Calculated properties

formula; space group; case; functional; volume [Å³ per atom]; experiment
CaMg2As2; P-3m1; -0.8% biaxial strain in the (0001) plane; GGA-PBE; 23; unstrained CaMg2As2 (P-3m1): volume = 23.26 Å³/atom (diffraction)
6H-perovskite Ba₃Ir₂CoO₉; -; -; PBE+U; 14; -
Ti₂WN₃; No. 139; -; GGA-PBEsol; 10; -
Pb₂ZrSnO₆; No. 123; -; GGA-PBE; 14; -
CrMnTe₂; No. 160; -; GGA-PBE; 31; -
gallium phosphide; No. 194; -; MACE-MPA-0 (machine-learned potential); 17; GaP (F-43m): volume = 20.24 Å³/atom (diffraction)
InGaAlN₃; No. 44; -; revTPSS; 10; -
Er₂Co₃Ga₄Al₅; No. 63; -; GGA-PBE; 16; -
Co₃Pd; No. 187; -; PET-OMat-S (machine-learned potential); 12; -
In₂Ga₂As₃P; No. 156; +1% biaxial strain in the (10-10) plane; GGA-PBEsol; 25; -
AlB₃N₂As₂; No. 25; -; rVV10; 14; -
zirconium disulfide; No. 14; -; PET-OMAD-S (machine-learned potential); 20; -
SnSi₂; No. 119; -; PET-MAD-S 1.6 (machine-learned potential); 25; -
V₃Sb₇; No. 229; -; SevenNet-0 (machine-learned potential); 22; -
TiWAl₄; No. 38; -; GGA-PBE; 16; -
WMoN₂; No. 194; +3% biaxial strain in the (0001) plane; r²SCAN; 11; -